With DFT-r2SCAN, we obtain for Na2Li2V5O12 [P-3] a net magnetic moment μ of 0.24 Bohr magnetons per atom.
Calculations on wurtzite InN [P63mc] (+3% biaxial strain in the (0001) plane, other dimensions held) with PET-OMat-S+D3(BJ) (machine-learned potential) yield a strain-induced change in total energy of 24.83 meV/atom and a half-trace of the in-plane stress tensor (compression negative) of 7.925 GPa.
Calculations on V-phase Nb4Ni4Si7 with DFT-PBE yield a lattice constant a of 12.64 Å and a cell parameter along the c axis of 5.019 Å. Experimentally, Nb4Ni4Si7 (I4/mmm) has a = 12.571, c = 4.988 Å (Co4Zr4Ge7 type).
With PBE+D3(BJ), we obtain for BaZrO2I2 [P4mm] (using the SrZrO2I2 cell parameters) a calculated smallest valence-to-conduction band gap at the same k-point of 1.758 eV.
With DFT-PBEsol, we obtain for ordered Mg0.5Zn0.5O [R3m] a softest optical mode frequency at q = 0 (negative if unstable) of 117.1 cm⁻¹.
With DFT-PBEsol, we obtain for CaB2SnO6 [R-3] an atomic volume of 11.0 Å^3/atom. Measurements on it find a volume of 10.96 Å³/atom (diffraction).
Calculations on LiLaV2O7 [I-4m2] with DFT-PBEsol (remark: doubtful: the gap is so narrow that the bands may be inverted) yield a conduction-band effective mass of 0.42 mₑ.
Calculations on Fe3Cu5 [Pmm2] with MACE-MPA-0 (machine-learned potential) yield a softest optical mode frequency at q = 0 (negative if unstable) of 97.96 cm⁻¹.
Calculations on PdNiGe [P3m1] with DFT-PBE yield a c-axis resistivity–mean free path product of 11.62 10⁻¹⁶ Ω m².
With PET-MAD-S 1.6+D3(BJ) (machine-learned potential), we obtain for TaNbO5 [I4mm] an atomic volume of 18.7 Å^3/atom.
Calculations on ordered Sn0.1Si0.4Ge0.5 [I-4m2] (uniaxial strain ∥ [110]: +0.5%) with DFT-PBEsol yield a strain-induced change in total energy of 0.154 meV/atom and an axial stress under uniaxial loading (tensile positive) of 0.485 GPa.
With DFT-PBEsol, we obtain for GaAlO3 [Cm] a conduction-band effective mass of 0.31 mₑ.
With DFT (LDA), we obtain for Fe3CoPd3Ni5 [Pmm2] a density of states within about 0.4 eV of the Fermi energy of 0.937 states/eV per atom, a DOS spin polarization near E_F of -61.20 % and a largest on-site spin moment of 3.057 μ_B.
Calculations on Fe2CoNi [P4/mmm] with TPSS yield a net magnetic moment μ of 1.96 Bohr magnetons per atom.
With DFT-PBE, we obtain for Dy5Co2Bi [I4/mcm] an atomic volume of 25.0 Å^3/atom.
Calculations on InCuO [P4322] with DFT-PBEsol yield a K_0 of 49 GPa.
Calculations on HfZr2MoO8 [Pmm2] with DFT-r2SCAN yield a net magnetic moment μ of 0.17 Bohr magnetons per atom.
With DFT-PBE, we obtain for MoOSe [P4/nmm] an atomic volume of 16.4 Å^3/atom.
With DFT-PBE, we obtain for In3GaSe4 [Cmmm] (remark: doubtful: it includes the strain energy of another functional's geometry) an enthalpy of formation of -0.44 eV per atom.
With DFT-PBEsol, we obtain for cubic perovskite CaZrO3 (pressure: 3 GPa) an atomic volume of 13.5 Å^3/atom. When CaZrO3 (Pm-3m) at ambient pressure is measured, the volume is 12.99 Å³/atom (diffraction).
Calculations on Fe3CoNi8 [Pmmm] (-1.5% biaxial strain in the (100) plane) with DFT-PBEsol yield a calculated band gap of 0.00 eV.
Calculations on CsRbLi4Br6 [C2/m] with PET-OMAD-S (machine-learned potential) yield a K_0 of 20 GPa.
With DFT-PBE, we obtain for RbKSn2O3 [R-3m] (+1% biaxial strain in the (0001) plane) a strain-induced change in total energy of 1.338 meV/atom and a half-trace of the in-plane stress tensor (compression negative) of 0.877 GPa.
With PBEsol+D3(BJ), we obtain for Ga3Se2S [Cm] a conduction-band effective mass of 0.13 mₑ.